1. CuGeLi2S4 [#121]: hybrid DFT (HSE06) calculated direct gap Eg^dir 0.91 eV
2. NScV [#129]: DFT (r2SCAN) ρ 4.87 g cm⁻³, energy relative to the most stable decomposition products 88 meV atom⁻¹, E_coh per atom 5.86 eV/atom, D(EF) 0.40 per eV per atom
3. Ti2Nb4N3Cl5F [Cm], (001) surface: r2SCAN+D4 E_surf 0.10 J m-2
4. Mn2Ni3Ga [I4/mmm], (100) surface: DFT (r2SCAN) workfunction 4.46 eV
5. Ac2GeMgO6 [#12]: hybrid DFT (HSE06) calculated bandgap energy 5.65 eV
6. FNaO7Sr7 [#198]: DFT-PBEsol modulus of rigidity 49 GPa, modulus of elasticity in tension 122 GPa
7. Ge11Hf2O30Pb2 [#162]: r2SCAN+rVV10 average volume per atom 10.2 Å³/atom
8. NaCuO [I4/mmm]: DFT (r2SCAN) average volume per atom 14.9 Å³/atom [measured: volume = 15.27 Å³/atom (diffraction)]
9. Lu2O6W [#13], (013) surface plane: DFT (r2SCAN) E_surf 1.02 J m-2
10. Mg3In28CrN32 [P3m1]: DFT (r2SCAN) net magnetization 0.00 μB per atom
11. AsCs3Se3 [#198]: HSE06+D3 calculated bandgap energy 2.94 eV
12. CaMnO12P4 [#15]: r2SCAN+U ρ 2.83 g cm⁻³, energy relative to the most stable decomposition products 1 meV atom⁻¹
13. Pd5Tl [#25], (001) surface plane: PET-MAD, on structures that it relaxed and DFT didn't (remark: on the Pd5Tl side of (001), next to Pd) activation energy for dissociative chemisorption of H2O(g) (ML potential energies and geometries) 0.30 eV, dissociation barrier of adsorbed H2O (MLIP, on MLIP-relaxed structures) 0.80 eV, H2O dissociation TS energy from a machine-learning potential on structures it optimized 0.30 eV, MLIP energy of adjacent coadsorbed H2O fragments (MLIP-relaxed structures) -0.33 eV
14. Al3Nb2Os [#194]: DFT (LDA) bulk modulus K 197 GPa
15. Hg2PaPd5 [#123]: DFT (r2SCAN) average volume per atom 17.6 Å³/atom
16. AlMo2Tc2Ti2 [#166]: DFT (r2SCAN) modulus of rigidity 75 GPa, modulus of elasticity in tension 198 GPa
17. BIS [#29]: a learned potential, on a structure that the potential relaxed and DFT didn't volume after relaxation with a machine-learning interatomic potential instead of DFT 21.71 Å³/atom, energy of formation ΔEf from a machine-learned interatomic potential at the geometry optimized with that potential rather than DFT -0.318 eV/atom, ML-potential decomposition energy (negative if stable, structure relaxed by the potential and not by DFT) 50 meV atom⁻¹
18. Mo5OsSi12 [#12]: DFT (r2SCAN) formation energy from the elements -0.40 eV/atom
19. AcKTe2 [#166]: r2SCAN+rVV10 formation energy from the elements -1.76 eV/atom
20. K2O3Ti [#64]: DFT (r2SCAN) average volume per atom 17.9 Å³/atom
21. P6Sn2Sr5 [#55]: DFT (r2SCAN) modulus of rigidity 28 GPa, modulus of elasticity in tension 71 GPa
22. O2Si [#152], (10-11) surface plane: r2SCAN+rVV10 E_surf 1.37 J m-2 [measured: surface energy = 0.5 J/m² (quartz, single crystal, (10-11) face)]
23. Hf3Re3N [Fd-3m]: DFT-PBEsol ρ 16.75 g cm⁻³, energy relative to the most stable decomposition products 7 meV atom⁻¹, D(EF) 0.52 per eV per atom
24. Ag4Sb2SnTe8Y [#12], (121) surface plane: DFT (r2SCAN) (remark: perhaps lowered by a distortion) E_surf 0.34 J m-2
25. ordered Rb0.5Na0.25Li0.25Sr0.25Ca0.75I3 [#5], (001) surface plane: r2SCAN+rVV10 E_vac − E_VBM 7.21 eV
26. Al3CoNb2 [#53]: DFT (r2SCAN) net magnetization 0.00 μB per atom
27. Al6Au5O12 [#38], (100) surface plane: DFT (r2SCAN) E_surf 0.98 J m-2
28. I2IrLa2 [#38], no spin: DFT (r2SCAN) ρ 5.92 g cm⁻³, E_coh per atom 4.74 eV/atom, D(EF) 0.488 per eV per atom
29. Co4Cr2O16Sc3V3 [#3]: DFT (r2SCAN) calculated bandgap energy 0.39 eV
30. SrCu10MnSb4S13 [Fmm2]: hybrid DFT (HSE06) calculated direct gap Eg^dir 1.90 eV, ρ 4.67 g cm⁻³, energy relative to the most stable decomposition products 32 meV atom⁻¹
31. CuO24Ti11 [#21]: r2SCAN+U calculated bandgap energy 0.40 eV
32. Hf3N4Rb [#166]: DFT (r2SCAN) bulk modulus K 162 GPa